Computed values

SevenNet-l3i5 (machine-learned potential) predicts that 4H-SiC has a volume per atom of 10.5 A^3/atom. Measurements on SiC (R3m) find a volume of 10.34 Å³/atom (diffraction).
PET-OMat-S (machine-learned potential) gives SbAu3 (Pmmn, orthorhombic) a volume per atom of 20.3 A^3/atom.
r²SCAN gives Ir4P4Te3S (R3, rhombohedral) (+3% biaxial strain in the (0001) plane) a volume per atom of 18.5 A^3/atom.
r²SCAN+SOC gives TaMo2CN2 (Cm, monoclinic) a volume per atom of 10.4 A^3/atom.
r²SCAN gives MgY4Se7 (Cm, monoclinic) (+3% uniaxial strain along [010]) a volume per atom of 25.6 A^3/atom.
GGA-PBEsol predicts that TaTiPd2 (P4mm) has a volume per atom of 15.6 A^3/atom.
HSE06 gives In3Ga4P6As (R3m, rhombohedral) (+1.5% biaxial strain in the (0001) plane) a volume per atom of 23.5 A^3/atom.
PET-MAD-S 1.6 (machine-learned potential) predicts that Ti (P6/mmm) (+1.2% uniaxial strain along [1-100]) has a volume per atom of 17.2 A^3/atom. In experiments on unstrained Ti (P63/mmc), the volume is 17.66 Å³/atom (diffraction).
HSE06 gives LaPtZn (P-6m2) a volume per atom of 22.6 A^3/atom.
r²SCAN gives Ba2CdTeO6 (R-3, rhombohedral) (+1.2% biaxial strain in the (0001) plane) a volume per atom of 14.9 A^3/atom.
MACE-MPA-0+D3(BJ) (machine-learned potential) gives K2Na2TiTe4 (C222, orthorhombic) (+1% biaxial strain in the (100) plane) a volume per atom of 37.2 A^3/atom.
SevenNet-0 (machine-learned potential) predicts that YRhSe (F-43m, cubic) has a volume per atom of 21.5 A^3/atom.
Stillinger-Weber (force field) gives wurtzite ZnSe (P63mc) (+3% uniaxial strain along [1-100]) a volume per atom of 23.0 A^3/atom. In the lab, unstrained ZnSe (P63mc) shows a volume of 22.39 Å³/atom (diffraction).
GGA-PBEsol predicts that Li2Zn2PSb (R3m, rhombohedral) has a volume per atom of 18.0 A^3/atom.
TM predicts that Ir2AlSi (Fm-3m, cubic) has a volume per atom of 13.2 A^3/atom.
LDA predicts that CdZn2As2 (R-3m, rhombohedral) has a volume per atom of 18.7 A^3/atom.
MS0 gives rhombohedral KNbO3 (R3m) (+1.6% biaxial strain in the (11-20) plane) a volume per atom of 13.5 A^3/atom. In experiments on unstrained KNbO3 (P4mm), the volume is 12.98 Å³/atom (diffraction).
MACE-MPA-0 (machine-learned potential) predicts that RbK4CuO2S (P4/mmm, tetragonal) has a volume per atom of 27.9 A^3/atom.
rVV10+U predicts that cubic BaFeO3 has a volume per atom of 13.0 A^3/atom. As measured, BaFeO3 (R3m) has a volume of 13.08 Å³/atom (293 K, diffraction).
r²SCAN+rVV10 predicts that TiW2 (P-3m1, trigonal) has a volume per atom of 15.8 A^3/atom.
GGA-PBEsol predicts that W3NbSi8 (P4/mmm, tetragonal) has a volume per atom of 13.6 A^3/atom.
mBEEF predicts that NaLuAs2O7 (C2, monoclinic) has a volume per atom of 14.1 A^3/atom.
PET-OMat-S (machine-learned potential) predicts that B1 ScS has a volume per atom of 17.8 A^3/atom. In experiments on it, the volume is 17.23 Å³/atom (diffraction).
PET-OMAD-S (machine-learned potential) predicts that In2Ga2AlSb5 (R3m, rhombohedral) has a volume per atom of 31.0 A^3/atom.
r²SCAN gives Ta2O5 (Pmmn, orthorhombic) (+0.8% biaxial strain in the (100) plane) a volume per atom of 13.9 A^3/atom. Measurements on unstrained Ta2O5 (Pmmm) find a volume of 12.73 Å³/atom (diffraction).
GGA-PBEsol predicts that GeSi5 (Imm2) has a volume per atom of 20.4 A^3/atom.
GGA-PBEsol gives Ta2Ru (P-3m1, trigonal) a volume per atom of 16.0 A^3/atom.
MACE-MPA-0 (machine-learned potential) predicts that VMnIrNi (Pmmm, orthorhombic) (+1% uniaxial strain along [100]) has a volume per atom of 12.8 A^3/atom.
r²SCAN predicts that Ti3WC2As2 (P3m1, trigonal) has a volume per atom of 13.2 A^3/atom.
optB88-vdW gives Cu4Si (I4/m, tetragonal) (+2.25% uniaxial strain along [001]) a volume per atom of 12.2 A^3/atom.
r²SCAN+D3(BJ) gives Se2S (C2, monoclinic) (+1.2% biaxial strain in the (010) plane) a volume per atom of 26.5 A^3/atom.
r²SCAN+rVV10 predicts that AgTlS (P4/nmm, tetragonal) has a volume per atom of 23.2 A^3/atom.